First-principles data

| formula | symmetry | case | method | result | expt. |
|---|---|---|---|---|---|
| klockmannite copper(II) selenide | P6₃/mmc | at 3 GPa | DFT-PBEsol | volume 18.8 Å³/atom | CuSe (P63/mmc) at ambient pressure: volume 19.31 Å³/atom (diffraction) |
| NiPt₃Ge₂Si₂ | Pm | +1.6% biaxial strain in the (010) plane, other dimensions held | vdW-DF-cx | theoretical band gap 0.00 eV | - |